{"formula": "Hf2S3Se", "case": "free-standing 2D crystal", "xc": "PBE", "theoretical smallest valence-to-conduction band gap at the same k-point [eV]": 1.001}
{"formula": "Hg4S3Se", "sg": "C2/m", "xc": "SevenNet-l3i5 (machine-learned potential)", "average volume per atom [Å^3/atom]": 22.5}
{"formula": "KLaHfPbO6", "sg": "F-43m", "xc": "r2SCAN", "remark": "doubtful", "hole effective mass (harmonic mean over directions) [m_e]": 1.395}
{"formula": "HfTi2VO8", "sg": "Pm", "case": "+0.8% uniaxial deformation along [100]", "xc": "PET-OMat-S+D3(BJ) (machine-learned potential)", "strain energy [meV per atom]": 0.340, "uniaxial tensile stress (negative in compression) [GPa]": 1.217}
{"formula": "Ag2Zn", "sg": "I4/mmm", "xc": "PBE", "density of states within about 0.2 eV of the Fermi energy [states/eV per atom]": 0.289, "Fermi-surface average of v_F [10⁵ m/s]": 11.42}
{"formula": "CuGaCl4", "sg": "P2/m", "xc": "PBE+D3(BJ)", "CBM effective mass [m_e]": 0.68}
{"formula": "HgZrCO", "sg": "P3m1", "xc": "optB88-vdW", "remark": "doubtful: the gap is so narrow that the bands may be inverted", "hole effective mass (harmonic mean over directions) [m_e]": 1.369}
{"formula": "MgCdZnO3", "sg": "P3m1", "case": "-3% biaxial (0001) strain at constant perpendicular cell length", "xc": "HSE06@PBE", "theoretical smallest valence-to-conduction band gap at the same k-point [eV]": 2.951}
{"formula": "NaScF4", "sg": "R-3m", "xc": "PBE", "Hill-averaged shear modulus G_H [GPa]": 29.03, "Young's modulus (Voigt–Reuss–Hill average) [GPa]": 75.10, "elastic tensor component C11 [GPa]": 115.4, "elastic tensor component C12 [GPa]": 60.05, "elastic tensor component C13 [GPa]": 33.06}
{"formula": "SbB5N6", "sg": "Cm", "xc": "LDA", "theoretical bandgap [eV]": 2.79}
{"formula": "Sr2ZrRuO6", "sg": "I4/m", "case": "-2% biaxial strain in the (001) plane", "xc": "MACE-MPA-0 (machine-learned potential)", "average volume per atom [Å^3/atom]": 13.1}
{"formula": "Ru5Cu2Al7", "sg": "P4/mmm", "case": "+1.6% biaxial strain in the (001) plane", "xc": "r2SCAN", "theoretical bandgap [eV]": 0.00}
{"formula": "Ba3ZrSn2O9", "sg": "Pmmm", "case": "cell parameters taken from Pb3ZrSn2O9", "xc": "HSE06@PBE", "theoretical smallest valence-to-conduction band gap at the same k-point [eV]": 3.780}
{"formula": "calcite-type GaBO3", "xc": "PBE", "theoretical smallest valence-to-conduction band gap at the same k-point [eV]": 4.247}
{"formula": "Nb6CP5", "sg": "P2/m", "xc": "LDA (VWN)", "remark": "doubtful: the average over energy may be far from the value at the Fermi level itself, and can even change the other way", "density of states within about 0.4 eV of the Fermi energy [states/eV per atom]": 0.583}
{"formula": "Y3Sc2AlN6", "sg": "P3m1", "case": "+1.2% uniaxial deformation along [11-20]", "xc": "PET-OMat-S (machine-learned potential)", "average volume per atom [Å^3/atom]": 12.7}
{"formula": "Mn2ZnS3", "sg": "C2/m", "case": "C2/m site ordering", "xc": "optB88-vdW", "remark": "not the ground state", "magnetic moment per atom [μB per atom]": 1.47}
{"formula": "Sc2PbHfO6", "sg": "P4/mmm", "xc": "SevenNet-0 (machine-learned potential)", "lowest optical phonon frequency at Γ (imaginary shown as negative) [1/cm]": -255.4}
{"formula": "Ta2TiC3", "sg": "C2/m", "case": "-3% uniaxial deformation along [100]", "xc": "CHGNet 0.3.0 (machine-learned potential)", "strain energy [meV per atom]": 7.986, "uniaxial tensile stress (negative in compression) [GPa]": -8.126}
{"formula": "AlB4N5", "sg": "R3m", "xc": "r2SCAN", "theoretical smallest valence-to-conduction band gap at the same k-point [eV]": 4.454}
{"formula": "GeSiO4", "sg": "Cc", "xc": "PBEsol", "theoretical smallest valence-to-conduction band gap at the same k-point [eV]": 4.403}
{"formula": "Zr2S3Se", "sg": "P3m1", "xc": "PBE+D3(BJ)", "formation enthalpy [eV atom⁻¹]": -1.60}
{"formula": "CaMn2Sb2", "sg": "P-3m1", "case": "at 4 GPa", "xc": "PBE", "magnetic moment per atom [μB per atom]": 0.00}
{"formula": "Ag4FCl3", "sg": "P4/mmm", "case": "biaxially strained by +1% in the (110) plane", "xc": "PBEsol", "length of lattice vector a [Å]": 3.797, "c [Å]": 10.54, "density ρ [g cm⁻³]": 6.084, "nearest-neighbor distance averaged over all atoms [Å]": 2.494, "shortest F nearest-neighbour distance [Å]": 2.382, "distance from fluorine to the furthest atom in its first coordination sphere [Å]": 2.382}
{"formula": "Ba3HfZr2O9", "sg": "Cmmm", "xc": "PBE", "remark": "doubtful", "hole effective mass (harmonic mean over directions) [m_e]": 1.271}
{"formula": "MnFeAs", "sg": "P-62m", "case": "biaxially strained by +3% in the (10-10) plane", "xc": "PET-OMat-S (machine-learned potential)", "average volume per atom [Å^3/atom]": 13.5, "expt.": "unstrained MnFeAs (P-62m): volume = 13.38 Å³/atom (diffraction)"}
{"formula": "NiPt", "sg": "P-3m1", "xc": "PBE", "average volume per atom [Å^3/atom]": 13.8}
{"formula": "SnWO5", "sg": "Pm", "xc": "HSE06@PBE", "theoretical smallest valence-to-conduction band gap at the same k-point [eV]": 2.673}
{"formula": "NbP", "sg": "I41md", "case": "+1% biaxial strain in the (001) plane", "xc": "PBEsol", "lattice strain perpendicular to the (001) planes [%]": -0.823}
{"formula": "FeB-type YPt", "sg": "Pnma", "case": "+1.2% uniaxial deformation along [001]", "xc": "PBE", "density of states within about 0.2 eV of the Fermi energy [states/eV per atom]": 0.613}
{"formula": "Ba2AlTaO6", "sg": "Fm-3m", "xc": "TPSS", "hole effective mass (harmonic mean over directions) [m_e]": 1.109}
{"formula": "InAlCO", "sg": "P6_3mc", "xc": "PBE", "hole effective mass (harmonic mean over directions) [m_e]": 0.471}